DFT results

[SevenNet-l3i5 (machine-learned potential)] MgZnGe2O6 in R3: bulk modulus = 161 GPa
[BLYP] fluorite-type magnesium difluoride: bulk modulus = 115 GPa; vs experimental value: MgF2 (TiO2 type, P42/mnm): bulk modulus 101 GPa
[PET-OMat-S (machine-learned potential)] Au2Ga3AlP6 in Cm: bulk modulus = 71 GPa
[PET-MAD-S 1.6 (machine-learned potential)] PbGe4Se2Te3 in Cm: bulk modulus = 28 GPa
[PET-OMat-S+D3(BJ) (machine-learned potential)] A-type yttrium sesquioxide: bulk modulus = 146 GPa; vs experimental value: Y2O3 (C-type cubic bixbyite, Ia-3): bulk modulus 147 GPa (powder, high-pressure XRD)
[MACE-MPA-0 (machine-learned potential)] ordered Nb0.25Ta0.75O2 in C2/m: bulk modulus = 233 GPa
[PET-OMAD-S+D3(BJ) (machine-learned potential)] Hf3Ge3N8 in P-6: bulk modulus = 131 GPa
[PET-OMat-S (machine-learned potential)] Cd4Mg4Te7Se in P3m1: bulk modulus = 36 GPa
[PET-MAD-S 1.6 (machine-learned potential)] Ti3Nb2N5 in R-3m: bulk modulus = 255 GPa
[PBE] L12 Pt3Zn: bulk modulus = 213 GPa
[MACE-MPA-0 (machine-learned potential)] ordered Sn0.25Si0.75O2 in Immm: bulk modulus = 248 GPa
[PBEsol] ordered GeS0.5Se0.5 in R-3m: bulk modulus = 69 GPa
[MACE-MPA-0 (machine-learned potential)] B5N2P2As in Cm: bulk modulus = 187 GPa
[PET-OMat-S+D3(BJ) (machine-learned potential)] WZ indium monoarsenide: bulk modulus = 53 GPa; vs experimental value: InAs (zincblende, F-43m): bulk modulus 60 GPa
[PET-OMat-S (machine-learned potential)] WSiC2 in P3m1: bulk modulus = 220 GPa
[SevenNet-l3i5 (machine-learned potential)] Ba2HfTiO6 in Fm-3m: bulk modulus = 160 GPa
[PBE] TiRu in Pm-3m, on the lattice of ZrRu: bulk modulus = 88 GPa
[MACE-MPA-0 (machine-learned potential)] WMo5Cr2N8 in Cm (remark: doubtful): bulk modulus = 411 GPa
[SevenNet-0 (machine-learned potential)] Ru2RhAgAl4 in R-3m: bulk modulus = 175 GPa
[MACE-MPA-0 (machine-learned potential)] IrCo3Si4 in R3: bulk modulus = 252 GPa
[PBE] simple cubic elemental tin: bulk modulus = 46 GPa; vs experimental value: Sn (I41/amd): bulk modulus 58.2 GPa (cast)
[PET-OMat-S (machine-learned potential)] In2GaAs3 in P3m1: bulk modulus = 52 GPa
[r2SCAN] cubic barium metatitanate in Pm-3m, P = 4 GPa, initial structure Pm-3m: bulk modulus = 199 GPa; vs experimental value: BaTiO3 (cubic perovskite, Pm-3m) at ambient pressure: bulk modulus 200 GPa
[PBE] ScPtSb in F-43m, using the ScNiSb cell parameters: bulk modulus = 201 GPa
[MACE-MPA-0+D3(BJ) (machine-learned potential)] ordered Ge0.5Si0.5O2 in I-4: bulk modulus = 26 GPa
[PBE] NaInF4 in R-3m: bulk modulus = 55 GPa
[LDA] rock-salt indium mononitride, using the HfN cell parameters: bulk modulus = 304 GPa; vs experimental value: InN (rock-salt, Fm-3m): bulk modulus 163 GPa (high-pressure phase, zero-pressure value, energy-dispersive XRD)
[PET-MAD-S 1.6 (machine-learned potential)] NbV2Si6 in C2/m: bulk modulus = 167 GPa
[MACE-MPA-0 (machine-learned potential)] Y3Sc2AlN6 in P3m1: bulk modulus = 187 GPa
[SevenNet-0 (machine-learned potential)] TlGaBi2 in P4/mmm: bulk modulus = 35 GPa
[PBEsol] In2AlAsSb2 in I-4m2: bulk modulus = 50 GPa
[LDA] TlSe in I4/mcm: bulk modulus = 35 GPa; vs experimental value: bulk modulus 26.8 GPa (TlSe type (TlSe I), polycrystal, 298 K, high-pressure X-ray diffraction)